SCAN gives RuNb3 (space group Fm-3m, #225) an atomic volume of 16 Å³/atom.
PET-OMat-S (machine-learned potential) gives GaNi2IrB (space group P4/mmm, #123) an atomic volume of 12 Å³/atom.
r2SCAN+rVV10 predicts that AlIn2BAs4 (space group Amm2, #38) has an atomic volume of 23 Å³/atom.
When AlAsO4 (P3121) is measured, the volume is 13.68 Å³/atom (diffraction). PET-MAD-S 1.6 (machine-learned potential) predicts that aluminium arsenate (AlAsO4) (space group F-43m, #216) has an atomic volume of 20 Å³/atom.
PET-OMat-S (machine-learned potential) predicts that Mg3CaAs2N6 (space group P1, #1) has an atomic volume of 13 Å³/atom.
r2SCAN+D3(BJ) gives KHCl2 (space group I4/mcm, #140) an atomic volume of 23 Å³/atom.
PET-MAD-S 1.6 (machine-learned potential) gives Ga2C (space group P63/mmc) an atomic volume of 14 Å³/atom.
DFT-r2SCAN gives Ag2ZnSn (space group I-4m2) an atomic volume of 19 Å³/atom.
DFT-PBEsol gives CaLa3Fe4C4 (space group I4mm) an atomic volume of 16 Å³/atom.
DFT-PBEsol gives SnHgAgCuS4 (space group I-4, #82) (+2.25% isotropic strain within the (001) plane) an atomic volume of 23 Å³/atom.
DFT-PBEsol predicts that AlInAgZr (space group Pmmm, #47) has an atomic volume of 19 Å³/atom.
DFT-HSE06 predicts that NbInO3 (space group R3m, #160) has an atomic volume of 14 Å³/atom.